How well do first-principles methods describe Na2Mo3Te3O16 (C2)?

Band gap: calculated: r2SCANh 3.62 eV; G0W0@r2SCAN 4.23 eV; HSE06+D3 3.68 eV; DFT-r2SCAN 2.80 eV; DFT-HSE06 3.72 eV; GW (G0W0@r2SCAN) 4.44 eV; r2SCAN+rVV10 2.67 eV | experiment: 2.95 eV
Volume: calculated: r2SCANh 14.02 Å³/atom; DFT-r2SCAN 14.07 Å³/atom; HSE06+D3 13.48 Å³/atom; r2SCAN+rVV10 13.61 Å³/atom | experiment: 13.95 Å³/atom (153 K, diffraction); 14.07 Å³/atom (293 K, diffraction)